Simulation summary

| Formula | Space group | Case | observed | Functional | Remark | Average volume per atom [Å³/atom] |
|---|---|---|---|---|---|---|
| CaLaCu$_4$Ge$_4$ | C2/m | - | - | PET-OMAD-S (machine-learned potential) | - | 17.3 |
| MnFeCo$_3$Ni$_3$ | P4mm | - | - | AM05 | - | 10.5 |
| KLaRu$_2$O$_6$ | P4/mmm | - | - | MACE-MPA-0 (machine-learned potential) | - | 12.8 |
| wurtzite indium(III) phosphide | P6$_3$mc | - | InP (F-43m): volume = 25.27 Å³/atom (diffraction) | PBE | - | 26.4 |
| Ag$_2$Cu$_3$NiSn$_2$ | Pm | -1.5% equibiaxial strain in (100) | - | PET-OMat-S (machine-learned potential) | - | 15.7 |
| AlNi | R$\bar{3}$m | +1.5% equibiaxial strain in (0001) | unstrained AlNi (Pm-3m): volume = 11.96 Å³/atom (diffraction) | r2SCAN | - | 12.5 |
| chalcopyrite AgGaS2 | I-42d | - | volume = 21.30 Å³/atom (diffraction) | PET-OMAD-S (machine-learned potential) | - | 21.0 |
| ordered ZnZr$_{0.5}$Ti$_{0.5}$O$_3$ | R$\bar{3}$ | 0% unlike-species pairs, R$\bar{3}$ ordering | - | PBE | - | 11.4 |
| ZnPbS$_2$ | P4mm | at p = 3 GPa | - | rev-vdW-DF2 | - | 21.3 |
| TiMo2SiC4 | P3m1 | P3m1 order with 30% unlike pairs | - | PBEsol | - | 12.1 |
| Zn$_2$Cd$_4$SeTe$_5$ | Pmm2 | +1.6% equibiaxial strain in (010) | - | r2SCAN | - | 32.4 |
| Be$_2$PdZnAl$_2$ | Pm | - | - | PBE | - | 14.5 |
| Co$_3$Pt$_2$Ni$_3$ | P$\bar{4}$m2 | +1% equibiaxial strain in (001) | - | PBEsol | - | 11.8 |
| HgSCl | P2$_1$/m | - | - | PET-OMat-S+D3(BJ) (machine-learned potential) | - | 25.2 |
| MoSSe | P$\bar{6}$m2 | at p = 1 GPa | - | GFN1-xTB (tight binding) | doubtful: it relaxed to a cell whose proportions differ from the given one's by over 8% | 18.6 |
| rock-salt yttrium monoselenide | Fm$\bar{3}$m | -3% equibiaxial strain in (001) | unstrained YSe (Fm-3m): volume = 23.19 Å³/atom (diffraction) | PBE | - | 22.8 |
| InGaSbBi | R3m | - | - | r2SCAN | - | 33.8 |
| WTi$_2$V$_2$C$_5$ | R3m | +1.6% equibiaxial strain in (0001) | - | PET-MAD-S 1.6 (machine-learned potential) | - | 9.9 |
| CrNbS$_4$ | Cmmm | -1.5% equibiaxial strain in (001) | - | PET-OMat-S (machine-learned potential) | - | 19.0 |
| cubic scandium mononitride | - | -2.4% [110] uniaxial strain | unstrained ScN (Fm-3m): volume = 10.94 Å³/atom (diffraction) | SCAN | - | 11.2 |
| IrPt$_3$Ge$_2$Si$_2$ | Pm | +3% equibiaxial strain in (001) | - | PET-MAD-S 1.6 (machine-learned potential) | - | 16.0 |
| CuAu-ordered Ga2AsSb | P-4m2 | +0.5% uniaxial strain along [001] | - | PBE | - | 26.9 |
| ScInSiGeO$_7$ | C2 | 0% unlike-species pairs, C2 ordering | - | r2SCAN | - | 12.3 |
| YScAlN3 | Imm2 | +2.4% biaxial strain in the (001) plane | - | r2SCAN | - | 12.1 |
| ordered In$_{0.25}$Al$_{0.75}$N | Cm | -1.5% [010] uniaxial strain | - | PBEsol | - | 11.5 |
| LiAgB2Si2 | P-3m1 | at 3 GPa | - | MACE-MPA-0 (machine-learned potential) | - | 12.9 |
| BaCu | P6$_3$/mmc | +2.4% equibiaxial strain in (11$\bar{2}$0) | - | PET-MAD-S 1.6 (machine-learned potential) | - | 36.0 |
| ordered Sn$_{0.5}$Ge$_{0.4}$Si$_{0.1}$ | Cm | +3% [010] uniaxial strain | - | LDA | - | 27.2 |
| Ge5Si3 | P3m1 | +2.4% uniaxial strain along [1-100] | - | Tersoff (force field) | - | 21.9 |
| Nb2CN | P4/mmm | - | - | r2SCAN | - | 11.2 |
| K2TaNbO6 | Amm2 | - | - | PET-MAD-S 1.6 (machine-learned potential) | - | 12.9 |
| wurtzite gallium antimonide | P6$_3$mc | Cmc2₁ starting structure | - | PBE | - | 30.0 |